With optB88-vdW, we obtain for the (001) surface of In3GaBi4 [I-42m] (9.8 Å film) (remark: doubtful) a vacuum work function of 4.4 eV. With GGA-PBE, we obtain for W2Mo5 [R-3m, rhombohedral] a calculated E_g of 0.0 eV. Calculations on nitrogen-site carbon (C(N)) (next to 2 Ta and 4 W) in TaWN2 [Pmm2, orthorhombic] (x_C = 16.7%) with r²SCAN yield an average DOS within approximately ±0.4 eV of the Fermi level of 0.302 states/eV per atom. With optB88-vdW, we obtain for tellurium-site antimony (Sb(Te)) (next to 3 Cd and 1 Zn) in ordered Cd0.5Zn0.5Te [R3m, rhombohedral] (1 out of 14) (remark: doubtful: it includes the strain energy of another functional's geometry) a substitution energy E_sub of 1.6 eV. With optB88-vdW, we obtain for a nanosheet of Sn2PtS3Se3 [Cm, monoclinic] (1L nanosheet) (remark: doubtful: it includes the strain energy of another functional's geometry) an E_f of -0.4 eV per atom. Calculations on the (11-20) surface of In3NAsSb [P3m1, trigonal] (thickness t = 8.3 Å) with GGA-PBEsol (remark: doubtful: it includes the strain energy of another functional's geometry) yield a γ_surf of 0.2 J/m^2. With GGA-PBEsol, we obtain for the neutral germanium vacancy (V(Ge)) (next to 2 Ge, 4 Si, 4 Ti and 2 W) in WTiSiGe [Pmm2, orthorhombic] (pure-element reservoirs, 32-atom supercell) a ΔE_f of 2.4 eV. With LDA, we obtain for a neutral Y interstitial in A-type Y2O3 [P-3m1] (30-atom cell) (remark: doubtful) a net spin magnetic moment per cell of 0.008 μ_B and a maximum local spin moment of 0.000 μ_B. With LDA, we obtain for the (101) surface of CoNiSi4 [P4/mmm, tetragonal] (thickness t = 9.3 Å) (remark: doubtful: it includes the strain energy of another functional's geometry) a γ_surf of 1.6 J/m^2. With LDA, we obtain for the (110) surface of zinc-blende GaN [F-43m] (8.0 Å film) a calculated E_g of 1.4 eV. When bulk GaN (β, F-43m) is measured, the band gap is 3.23 eV (300 K, direct). With r²SCAN+rVV10, we obtain for molybdenum-site iron (Fe(Mo)) (next to 5 S and 1 Se) in WMoS3Se [Cm, monoclinic] (1 out of 4) a calculated highest occupied to lowest unoccupied eigenvalue gap of 0.000 eV. Calculations on a nanosheet of orthorhombic germanium selenide (3L) with HSE06 yield a calculated smallest direct gap of 1.425 eV. As measured, GeSe (Pnma) has a smallest direct gap of 1.52 eV (nanostructure, 4 layers, diffuse reflectance). Calculations on the (010) surface of TiIrSi2 [Pmc21, orthorhombic] (thickness t = 9.3 Å) with LDA+SOC yield a vacuum work function of 5.0 eV. With PET-OMAD-S+D3(BJ) (machine-learned potential), we obtain for Cs2Pb2I5Br [I4/mmm, tetragonal] an E_f of -1.3 eV per atom. With GGA-PBE, we obtain for the (001) surface of C49 titanium disilicide (thickness t = 7.2 Å) a γ_surf of 1.6 J/m^2. Calculations on the (110) surface of GaTaO4 (gallium tantalate) [I41/amd, tetragonal] (thickness t = 6.8 Å) with GGA-PBEsol yield an E_vac − E_CBM of 4.5 eV. Calculations on the (010) surface of orthorhombic nickel germanide (thickness t = 6.8 Å) with GGA-PBE yield a calculated E_g of 0.0 eV. Calculations on In2Sc2GaAlN6 [Cm, monoclinic] with GGA-PBEsol (remark: doubtful) yield a directional harmonic mean hole mass ⟨1/m_h*⟩⁻¹ of 1.387 m_0. Calculations on Al3In3P4As2 [Cm] with PET-MAD-S 1.6+D3(BJ) (machine-learned potential) yield a polycrystalline P-wave velocity of 5.349 km/s, an isotropic aggregate V_S of 2.946 km/s and a Debye temperature from elastic constants of 341.4 K. With GGA-PBE, we obtain for MoP (molybdenum phosphide) [P-6m2, hexagonal] an average DOS within approximately ±0.2 eV of the Fermi level of 0.391 states/eV per atom and a mean Fermi speed of 6.207 10⁵ m/s. With AM05, we obtain for the (100) surface of ordered Hf0.5Ti0.5O2 [P-421m, tetragonal] (thickness t = 9.4 Å) an ionization energy of 7.3 eV. Calculations on ZrTi3Ge4Si4 [C222] with r²SCAN yield a theoretical density of 5.681 g/cc, an average nearest-neighbour interatomic distance of 2.595 Å, a cell parameter a of 8.554 Å, a b of 8.752 Å, a c of 4.979 Å and a mean bond length at the Ti site for 10-fold coordination of 2.755 Å. With r²SCAN, we obtain for IrRuRh3NiAl6 [Fmmm] an average DOS within approximately ±0.4 eV of the Fermi level of 0.265 states/eV per atom and a mixing energy relative to Ru2Rh3NiAl6 and Ir2Rh3NiAl6 in the Pmmm structure of -15.35 meV atom⁻¹. Calculations on MoRu [P-6m2, hexagonal] with GGA-PBEsol yield a cell parameter a of 2.740 Å, a c of 4.402 Å, a theoretical density of 11.43 g/cc, an average nearest-neighbour interatomic distance of 2.710 Å and a shortest interatomic distance of 2.710 Å. Calculations on In3Sn [I4/mmm, tetragonal] with GGA-PBE yield a ρ_0λ within the basal plane of 8.862 10⁻¹⁶ Ω m² and a c-axis resistivity–mean free path product of 7.687 10⁻¹⁶ Ω m². With LDA+U, we obtain for oxygen-site hydrogen (H(O)) (site 5 of 7) in Na2Mn3O7 [P-1, triclinic] (1 out of 14) a net spin magnetic moment per cell of 19 μ_B and a maximum local spin moment of 3.542 μ_B. Calculations on the (110) surface of RuNiAl2 [P4/mmm, tetragonal] (thickness t = 8.4 Å) with GGA-PBEsol yield a γ_surf of 2.2 J/m^2. With SevenNet-0 (machine-learned potential), we obtain for the (010) surface of SnSi2Ge3 [Imm2, orthorhombic] (12.0 Å layer with hydrogen surface passivation) a surface energy referenced to the bulk and molecular H2 of 0.063 J/m^2. Calculations on the (001) surface of B20 osmium monosilicide (thickness t = 11.9 Å) with PET-MAD-S 1.6 (machine-learned potential) yield a γ_surf of 3.2 J/m^2. With GGA-PBEsol, we obtain for the (110) surface of PbSn4Se5 [I4/mmm] (6.0 Å film) an E_vac − E_CBM of 3.4 eV. Calculations on the (010) surface of TaNb2C3 [Immm, orthorhombic] (thickness t = 4.4 Å) with r²SCAN yield a vacuum work function of 3.2 eV. Calculations on niobium-site scandium (Sc(Nb)) in ordered NbW0.5Mo0.5 [P2/m, monoclinic] (x_Sc = 25%) with GGA-PBE yield an average DOS within approximately ±0.4 eV of the Fermi level of 0.955 states/eV per atom.